Computed values

At the DFT-r2SCAN level, trigonal Al1 C2 Nb4 Ru1 (P-3m1) (+6.75% [0001]/[11-20] shear strain) shows a calculated band gap of 0.0 eV.
According to revPBE, a sheet of ZrSSe has an electron affinity of 5.2 eV.
According to SevenNet-0 (machine-learned potential), orthorhombic C1 Si15 (Amm2) (remark: without LO-TO splitting) has a highest zone-center phonon frequency of 574 cm-1.
According to DFT-PBEsol, PtSe (Fm-3m) has a bulk modulus of 155 GPa.
At the PET-OMat-S (machine-learned potential) level, tetragonal La3 Si2 (P4/mbm) shows a volume of 28 Å³/atom.
At the DFT-PBE level, orthorhombic C7 Sn1 (Pmm2) shows a formation energy of 1.1 eV/atom.
At the DFT-PBE level, hexagonal Mo1 N2 V1 (P-6m2) (remark: doubtful: it includes the strain energy of another functional's geometry) shows a formation energy of -0.6 eV/atom.
At the DFT (LDA) level, orthorhombic Pd1 Si4 (Ccce) shows a density of states within about 0.4 eV of the Fermi level of 0.229 states/eV per atom.
According to GW (G0W0@PBEsol), SnGeSi4 (Imm2) (+1.5% biaxial strain in the (001) plane) has a calculated smallest direct gap of 0.544 eV.
According to DFT-PBE, a 2D form of Se6 Sn2 Ti1 (+1.5% uniaxial strain along the shortest lattice vector) has an ionization energy of 5.7 eV.
According to MACE-MPA-0 (machine-learned potential), cubic Pd5 Ta1 (F-43m) has a formation energy of -0.1 eV/atom.
According to MACE-MPA-0 (machine-learned potential), a 2D form of Mo1 S1 Se1 (uniaxial ΔL/L0 = -0.8% along the in-plane direction orthogonal to a shortest lattice vector) has an energy relative to the unstrained cell of 0.820 meV/atom and a uniaxial stress, positive in tension of -1.078 N/m.
As measured, PbSe0.5Te0.5 (alloy, Fm-3m) has a band gap of 0.3 eV (300 K, optical gap). According to GW (G0W0@PBE), rhombohedral ordered PbSe0.5Te0.5 (R-3m) has a calculated band gap of 0.9 eV.
According to DFT-r2SCAN, ZrTiTa2Si4 (Pmm2) (on the lattice of ZrTiV2Si4) has a calculated band gap of 0.0 eV.
At the DFT-PBEsol level, Ni3Sn-type Ti3In shows a formation energy of -0.2 eV/atom.
According to PBE+D3(BJ), rhombohedral Hg1 Pb1 Se1 Te1 (R3m) has a lowest optical phonon at the zone centre (negative if imaginary) of 13.29 cm⁻¹.
According to r2SCAN+rVV10, a 2D form of In4 S1 Se1 Te2 (remark: doubtful) has an electron affinity of 4.2 eV.
According to PET-OMat-S (machine-learned potential), cubic I6 Li3 Mo1 (Fm-3m) (at 15 GPa) has a volume of 26 Å³/atom.
According to vdW-DF-C09, tetragonal Ba2 O6 Ti1 Zr1 (P4/mmm) has a mean electron effective mass of 0.60 m_e.
Experiment gives unstrained PtSe2 (CdI2 type, P-3m1) a = 3.73, c = 5.07 Å (X-ray diffraction). Experiment gives unstrained PtSe2 (P-3m1) a density of 9.53 g/cm³. According to PBE+D3(BJ), CdI2-type platinum diselenide ((0001) biaxial strain, ε = -1%) has a lattice constant a of 3.734 Å, a lattice constant c of 4.890 Å, a density of 9.928 g/cm³, a mean distance to the nearest neighbour of 2.518 Å, a shortest distance from Se to its first shell of neighbours of 2.518 Å and a longest distance from Se to its first shell of neighbours of 2.518 Å.
In the lab, unstrained AlSb (F-43m) shows a highest zone-centre phonon of 319 cm⁻¹ (infrared reststrahlen reflectivity). According to DFT-r2SCAN, orthorhombic aluminum antimonide (Pmmn) ((100) biaxial strain, ε = +1.6%) (remark: doubtful: differences from other cells or methods may come from unequal k-meshes, smearings or other settings; without LO-TO splitting) has a highest zone-center phonon frequency of 171 cm-1.
According to HSE06@PBE, a 2D form of tungsten dioxide has an electron affinity of 4.5 eV.
In the lab, WSeS (P3m1) shows an optical gap of 1.9 eV (film, 1 layer, 0 K, photoluminescence). According to DFT-PBE, WSeS (P-6m2) has a calculated band gap of 0.6 eV.
According to r2SCAN+rVV10, tetragonal ordered Ta0.5Nb0.5O2 (P-42_1m) has a density of states within about 0.4 eV of the Fermi level of 0.407 states/eV per atom.
According to DFT (LDA), tetragonal Bi1 Li1 Se2 (P4mm) has a formation energy of -0.7 eV/atom.
According to DFT-PBEsol, orthorhombic Mn1 Rb2 S2 (Ibam) has a calculated band gap of 1.0 eV.
According to DFT-r2SCAN, Sc3Ga2AlN6 (Cm) (at 12 GPa) has a longest distance from N to its first shell of neighbours of 2.140 Å and a change in volume of -6.726 %.
At the DFT-PBE level, orthorhombic Ba2 O6 Sn1 Ti1 (Pmm2) ((001) biaxial strain, ε = +2%) shows a lattice constant a of 4.183 Å, a lattice constant b of 8.310 Å, a lattice constant c of 4.110 Å, a density of 6.244 g/cm³, a mean distance to the nearest neighbour of 2.162 Å and a shortest distance from Ba to its first shell of neighbours of 2.838 Å.
According to DFT-r2SCAN, orthorhombic Fe1 Mn1 Ni3 Pd3 (Amm2) has a net magnetic moment of 1.3 μB/atom.
Measurements on ScAg (Pm-3m) find a volume of 19.86 Å³/atom (diffraction). According to PBEsol+U, B2 ScAg has a volume of 19 Å³/atom.
Measurements on AlP (F-43m) find a bulk modulus of 95 GPa. At the GFN1-xTB (tight binding) level, 2H-aluminum phosphide shows a bulk modulus of 69 GPa.
When unstrained Pd (Fm-3m) is measured, the band gap is 0 eV (a metal, no gap). According to DFT-PBE, hcp palladium (P6_3/mmc) (+6.75% [1-100]/[0001] shear strain) has a calculated band gap of 0.0 eV.